{"compound": "FePt8", "space_group": "#139", "method": "DFT-PBEsol", "atomic volume [Å³/atom]": 14.7}
{"compound": "Co8Mn4Pb3Sb", "space_group": "#221", "method": "SevenNet-0 (machine-learned potential)", "atomic volume [Å³/atom]": 14.0}
{"compound": "Ag2Au4Cd2Sn", "space_group": "#12", "method": "BEEF-vdW", "atomic volume [Å³/atom]": 20.6}
{"compound": "AgAl5Co", "space_group": "#8", "method": "EAM (force field)", "remark": "doubtful: it relaxed to a cell whose proportions differ from the given one's by over 8%", "atomic volume [Å³/atom]": 15.8}
{"compound": "Ag2HgS3SnTe", "space_group": "#8", "method": "SevenNet-l3i5+D3(BJ) (machine-learned potential)", "atomic volume [Å³/atom]": 25.9}
{"compound": "Al4InN5", "space_group": "#87", "method": "DFT-r2SCAN", "atomic volume [Å³/atom]": 9.2}
{"compound": "Ru3Te6V", "space_group": "#148", "method": "DFT-r2SCAN", "atomic volume [Å³/atom]": 22.5}
{"compound": "Al3AsGa3P5", "space_group": "#1", "method": "r2SCAN+D3(BJ)-ATM", "atomic volume [Å³/atom]": 20.6}
{"compound": "F4Pd", "space_group": "#109", "method": "SevenNet-0 (machine-learned potential)", "atomic volume [Å³/atom]": 13.3, "experiment": "F4Pd (Fdd2): volume = 12.57 Å³/atom (diffraction)"}
{"compound": "YbIr", "space_group": "Pm-3m", "method": "DFT-PBEsol", "atomic volume [Å³/atom]": 18.4, "experiment": "volume = 18.73 Å³/atom (diffraction)"}
{"compound": "wurtzite BeSe", "method": "DFT-PBEsol", "atomic volume [Å³/atom]": 16.9}
{"compound": "MoNbV2", "space_group": "#123", "method": "r2SCAN+SOC", "atomic volume [Å³/atom]": 15.0}